DFT results

| Crystal | Symmetry | System | Method | Calculated band gap [eV] | experiment |
|---|---|---|---|---|---|
| hexagonal ZnTe | P63mc | [11-20] axis strained uniaxially by +1.5% | HSE06 | 2.2 | ZnTe (P63mc): band gap = 2.3 eV (nanostructure, micro-photoluminescence of single nanowires at room temperature) |
| rhombohedral nickel oxide NiO | R-3m | [11-20] axis strained uniaxially by -0.75% | MS0 | 2.6 | unstrained NiO (R-3m): band gap = 4.0 eV (powder, O K-edge x-ray emission and absorption) |
| monoclinic V4CN | C2/m | - | MS-PBEl | 0.0 | - |
| tetragonal ordered ZrTiSi0.25Ge0.75 | I4mm | - | HSE06 | 0.0 | - |
| tetragonal rubidium magnesium hydride Rb2MgH4 | I4/mmm | with the lattice vectors of Cs2MgH4 | GW (G0W0@r²SCAN) | 5.4 | - |
| monoclinic ordered MgSiP0.5Sb0.5As | C2 | +1.5% equibiaxial strain in (001) | DD-RSH-CAM | 1.6 | - |
| monoclinic Cu2HgSiSeS2Te | Cm | [100] axis strained uniaxially by -1.5% | PBEsol+D3(BJ) | 0.4 | - |
| BiNbO4 | C2/c | -2% biaxial strain in the (001) plane | LDA | 2.5 | unstrained BiNbO4 (phase not stated): band gap = 2.6 eV |
| monoclinic PbC2N2S2 | C2/c | - | WC | 2.5 | - |
| hexagonal intermetallic CaSc3 | P-6m2 | - | HSE06 | 0.0 | - |
| orthorhombic cesium gold cadmium selenide CsAuCdSe2 | Cmme | +0.75% equibiaxial strain in (001) | RS-DDH | 3.1 | - |
| ScW | P4/nmm | - | HSE12s | 0.0 | - |
| rhombohedral hafnium titanium selenide Hf2TiSe6 | R-3 | - | HSE06+D3(BJ) | 0.4 | - |
| orthorhombic Ga2Al4P3As3 | Pmm2 | - | DD-RSH-CAM | 2.2 | - |
| rhombohedral intermetallic AgZn2Ga | R3m | - | r²SCAN+SOC | 0.0 | - |
| V2TaSn | Cmcm | -0.75% biaxial strain in the (001) plane | PBEsol | 0.0 | - |